Calculated properties

With BEEF-vdW against the same mixture relaxed again, we obtain for tetragonal Ti2Fe4AlSb (P4/mmm, #123) (compare: mixture) a ΔE vs. competing-phase mixture (BEEF-vdW) of -80 meV per atom.
With r2SCAN0, we obtain for rhombohedral Ba31YO31N (R3m, #160) a theoretical bandgap energy of 2.46 eV.
Calculations on the (101) surface of Lu2CdSe4 (Pnma) with r2SCAN+rVV10 yield a specific surface energy of 0.73 J m⁻².
Calculations on a (001) slab of tetragonal Ta3Au4 (I4/mmm, #139) with RPBE yield an energy of oxygen adsorption with the revised Perdew–Burke–Ernzerhof (RPBE) functional of 1.78 eV.
Calculations on triclinic Sr4GdSn11O16 (P1, #1) with DFT (r2SCAN) yield an elastic shear modulus of 17 GPa and an E-modulus of 44 GPa.
With r2SCAN+rVV10, we obtain for monoclinic Hf16Ta2CdGa4C12Bi4 (P2/m, #10) a cell volume per atom of 17.0 Å³/atom.
With hybrid DFT (HSE06), we obtain for Ag4HgGe2S7 (Cc) a theoretical bandgap energy of 1.66 eV.
Calculations on monoclinic Zn2Be8PoTe9 (Pm, #6) with r2SCAN+rVV10 yield a net magnetization of 0.00 μB per atom.
With hybrid DFT (HSE06), we obtain for rhombohedral ordered Mg0.5Hg0.5S (R-3m, #166) a theoretical bandgap energy of 2.54 eV.
Calculations on TlAgCd2Se4 (Pmn21) with r2SCAN+rVV10 yield a mass density of 6.20 g cm⁻³, an E_compound − E_competing phases of 23 meV per atom and a cohesive energy per atom of 2.83 eV atom⁻¹.
With DFT (r2SCAN), we obtain for YScSeS2 (Pnma) a mass density of 4.07 g cm⁻³, an E_compound − E_competing phases of 25 meV per atom and a cohesive energy per atom of 5.53 eV atom⁻¹.
When SnS (Pnma) is measured, the smallest direct gap is 1.28 eV (orthorhombic puckered-layer (Pmcn), 300 K, polarized reflection/transmission), the band gap is 1.1 eV (herzenbergite, indirect) and the density is 5.08 g/cm³ (orthorhombic). With HSE06+D3, we obtain for orthorhombic SnS (Pnma, #62) a theoretical Eg^dir of 1.18 eV, a theoretical Eg (with SOC) of 0.47 eV, a mass density of 5.47 g cm⁻³ and an E_compound − E_competing phases of 9 meV per atom.